Formula, Symmetry, Case, experiment, Theory, Remark, Result
CoO2, Pbcn, (110) surface, -, r2SCAN, -, surface energy 1.20 J/m2
MnHg2In4Sn2, P2/m, -, -, r2SCAN, -, volume 25.4 Å³/atom
PdTe2Cl6, P-1, -, -, r2SCAN+rVV10, -, calculated band gap 1.36 eV
Ca2C3(111) surface, I-43d, -, -, r2SCAN, -, surface energy 0.92 J/m2
Y2RhAg, Fm-3m, -, -, PBEsol, -, volume 21.0 Å³/atom
Pt2In2As, P3m1, -, -, r2SCAN, -, magnetic moment 0.00 μB/atom
SrMg2Pd2, I4/mmm, (102) surface, -, r2SCAN, -, work function 3.16 eV
silver(I) cyanate, P2_1/m, -, volume = 14.89 Å³/atom (diffraction), rev-vdW-DF2, -, volume 15.3 Å³/atom
MgCdIn2, F-43m, -, -, r2SCAN+rVV10, -, magnetic moment 0.00 μB/atom
KBa4Bi3O, I4/mcm, -, -, r2SCAN, -, density 5.92 g/cm³; energy above competing phases -36 meV/atom; cohesive energy 3.55 eV/atom
Mg6As3P, P42/nmc, -, -, r2SCAN+rVV10, -, lattice thermal conductivity in its best direction at 300 K by the Boltzmann equation in r2SCAN 3.65 W/(m K)
NaAgCd2B2S6, P1, -, -, r2SCAN+rVV10, -, volume 19.8 Å³/atom
antifluorite dicalcium germanide, -, -, -, HSE06, -, calculated band gap 1.03 eV
Ru4ZnSi3, P4/nbm, -, -, r2SCAN, -, volume 12.6 Å³/atom
LiAlGeSi6As2, P3m1, -, -, r2SCAN, -, bulk modulus 63 GPa
Hg8Mo3O13, P2/c, -, -, derived from perturbation theory for the dielectric response (r2SCAN), -, birefringence within the layers 0.688
2H-barium nickel trioxide, -, -, -, r2SCAN, -, formation energy -1.96 eV/atom
Ti3Cu5ZnIn, R3m, -, -, r2SCAN, -, formation energy -0.14 eV/atom
AgMg2GaSe4, I-42m, -, -, r2SCAN+rVV10, -, density 4.46 g/cm³; energy above competing phases 17 meV/atom; cohesive energy 3.56 eV/atom
Li2Zr3Pt2AuIn3(103) surface, I-4m2, -, -, r2SCAN, may be polar, surface energy 1.57 J/m2
aluminium diboride, P6/mmm, -, "density = 3.17 g/cm³ (hexagonal, X-ray density)", r2SCAN, -, density 3.18 g/cm³; energy above competing phases 18 meV/atom; cohesive energy 5.37 eV/atom; states at Fermi level 0.12 per eV per atom
tin ditelluride(01-11) surface, P-3m1, -, -, r2SCAN+rVV10, -, work function 5.21 eV
HgBiSb, C2/m, -, -, r2SCAN+rVV10, -, magnetic moment 0.00 μB/atom
Ti3N3F2, I4/mmm, -, -, r2SCAN, -, shear modulus 126 GPa; Young's modulus 317 GPa
Mo2SiS6, P-3m1, "temperature: 300, mass of: Mo, mass: 183.8", -, "Boltzmann equation in r2SCAN+rVV10, with Mo's mass set to 183.8", -, "mean lattice thermal conductivity at 300 K by the Boltzmann equation in r2SCAN, with one element's mass changed 50.39 W/(m K); lattice thermal conductivity in its best direction at 300 K by the Boltzmann equation in r2SCAN, with one element's mass changed 74.95 W/(m K); lattice thermal conductivity in its worst direction at 300 K by the Boltzmann equation in r2SCAN, with one element's mass changed 1.28 W/(m K); ratio of the best direction's lattice thermal conductivity to the worst's at 300 K by the Boltzmann equation in r2SCAN, with one element's mass changed 58.76; mean lattice thermal conductivity with one isotope of each element at 300 K by the Boltzmann equation in r2SCAN, with one element's mass changed 83.91 W/(m K); mean width of the phonons, as a share of their frequency, at 300 K by the Boltzmann equation in r2SCAN, with one element's mass changed 0.37 %"
Ba7PbMn6O20, Cm, -, -, r2SCAN, -, shear modulus 51 GPa; Young's modulus 131 GPa
TiV2N3, R-3m, -, -, r2SCAN, -, density 6.02 g/cm³; energy above competing phases 127 meV/atom; cohesive energy 6.16 eV/atom; states at Fermi level 0.48 per eV per atom
KTlRe2O8, I-4, -, -, r2SCAN, -, static dielectric constant 7.3
PrRe4B4, P4_2/n, -, -, r2SCAN, 4f moments left out, magnetic moment 0.00 μB/atom
Ac2Be2O5, C2/c, -, -, HSE06, -, calculated least direct gap 5.82 eV; calculated band gap with spin-orbit coupling 5.79 eV
AgCu2Sc3TeSe5(11-21) surface, P31m, -, -, r2SCAN, -, surface energy 0.37 J/m2
Mn2Al, I4/mmm, -, -, "r2SCAN, from the optical spectrum", -, plasma energy of the free electrons 4.06 eV